Task: estimate the DFT (PBEsol) result for BaY₂O₄ (Fd3̄m).
Answer: volume per atom 17 Å³ per atom

Q: What does SG4 give for CsHTe (P21/m)?
A: The volume per atom is 39 Å³ per atom.

Q: What does r2SCAN meta-GGA give for CsPdO₆Br (P312)?
A: The volume per atom is 16 Å³ per atom.

Q: What does PET-MAD-S 1.6 (machine-learned potential) give for SnHg₃S₄ (P4̄3m)?
A: The volume per atom is 28 Å³ per atom.

Q: What does optB86b-vdW give for ScCo2Sn (Fm-3m) (at 20 GPa)?
A: The volume per atom is 13 Å³ per atom.
Experiment gives ScCo2Sn (Fm-3m) at ambient pressure a volume of 14.81 Å³/atom (diffraction).

Task: estimate the r2SCAN meta-GGA result for Co₈RhPt (P4/m).
Answer: volume per atom 12 Å³ per atom

Q: What does DFT-LDA give for V₂Mo (P3̄m1)?
A: The volume per atom is 13 Å³ per atom.

Task: estimate the r2SCAN meta-GGA result for HfSc3Ta4Ga4 (I4mm) (-1.5% uniaxial strain along [100]).
Answer: volume per atom 19 Å³ per atom

Task: estimate the MACE-MPA-0 (machine-learned potential) result for In₅P₂Bi₃ (I4̄m2).
Answer: volume per atom 34 Å³ per atom

Task: estimate the vdW-DF-cx result for TiAu₄ (I4/mmm) (remark: doubtful: it relaxed to a cell whose proportions differ from the given one's by over 8%).
Answer: volume per atom 18 Å³ per atom

Q: What does DFT (PBEsol) give for Fe2Pt2Al (C2/m)?
A: The volume per atom is 13 Å³ per atom.

Task: estimate the r2SCAN meta-GGA result for HfZnGa2 (C2/m).
Answer: volume per atom 16 Å³ per atom